Task: estimate the TASK result for CsKAuP (P2₁/m) (at 1 GPa).
Answer: computed bandgap 1.51 eV

Task: estimate the r²SCAN0 result for wurtzite InP (P63mc) (-4.5% biaxial strain in the (10-10) plane, other dimensions held).
Answer: computed bandgap 2.65 eV
As measured, InP (P63mc) has a band gap of 1.42 eV (nanostructure, 300 K, photoluminescence).

Task: estimate the HSE06 result for Ba₂ReH₇ (Cm).
Answer: computed bandgap 2.38 eV

Task: estimate the DD-PBE0 result for GaAlN₂ (P4/nmm).
Answer: computed bandgap 3.34 eV

Task: estimate the r²SCAN result for CoIn2 (I4/mcm) (remark: doubtful).
Answer: computed bandgap 0.00 eV

Q: What does HISS+SOC give for CdHg₂Zn₂Se₅ (R3m) (+1.2% isotropic strain within the (0001) plane)?
A: The computed bandgap is 1.04 eV.

Q: What does HSEsol give for hexagonal diamond Si (P6₃/mmc)?
A: The computed bandgap is 0.91 eV.
Experiment gives it a band gap of 1.2 eV (4-layer polytype, optical transmission).

Q: What does evGW0@r²SCAN give for In3AlP4 (Pm)?
A: The computed bandgap is 2.04 eV.
Experiment gives In3AlP4 (alloy, P63mc) a band gap of 2.05 eV (nanostructure, 300 K, cathodoluminescence).

Task: estimate the HSE06 result for C16 Zr₂Ni (I4/mcm) (+2.25% uniaxial strain parallel to [110]).
Answer: computed bandgap 0.00 eV
As measured, unstrained Zr2Ni (I4/mcm) has a band gap of 0 eV (a metal, no gap).

Task: estimate the WC result for NbNi2 (Fd-3m).
Answer: computed bandgap 0.00 eV

Q: What does PBEsol+D3(BJ) give for SrCdO₂ (R3̄m) (same cell size and shape as SrCaO₂)?
A: The computed bandgap is 1.48 eV.

Q: What does r²SCAN+D3(BJ) give for wurtzite GaP (P6₃mc)?
A: The computed bandgap is 1.77 eV.
In experiments on GaP (wurtzite, P63mc), the band gap is 2.13 eV (nanostructure, 4 K).

Q: What does HSE06 give for Li2CdSiSe4 (I-4)?
A: The computed bandgap is 3.44 eV.

Q: What does LDA give for Ga₃NP₂ (C222) (same cell size and shape as Al₃NP₂) (remark: doubtful: the gap is so narrow that the bands may be crossed or inverted)?
A: The computed bandgap is 0.12 eV.

Q: What does HSE06 give for MgY₂SiO₆ (I4/m)?
A: The computed bandgap is 5.29 eV.

Q: What does GW (G0W0@r²SCAN) give for Ba₂ZrGeO₆ (Fm3̄m)?
A: The computed bandgap is 5.78 eV.

Q: What does GGA-PBEsol give for CdZrIrNi (F-43m)?
A: The computed bandgap is 0.00 eV.

Q: What does PBE0+SOC give for Cs₄BaSr₃Bi₄ (I4̄2m)?
A: The computed bandgap is 1.40 eV.

Q: What does HSE06 give for Sr₂PtPd (Fm3̄m)?
A: The computed bandgap is 0.00 eV.

Q: What does RS-DDH give for KSnS₃ (P1̄) (ε_biax = -4.5% in the (001) plane, all other strains zero)?
A: The computed bandgap is 2.74 eV.

Q: What does HSEsol give for TaBS (R3̄m) (same cell size and shape as TaBSe)?
A: The computed bandgap is 0.00 eV.

Task: estimate the HSE06 result for RbNaMgO2 (C2/c) (+3% biaxial strain in the (001) plane).
Answer: computed bandgap 3.99 eV

Q: What does HSE06 give for Hf₂Ti₂C (P3̄m1)?
A: The computed bandgap is 0.00 eV.

Task: estimate the LDA result for Ga2STe2 (Imm2) (at 6 GPa).
Answer: computed bandgap 0.81 eV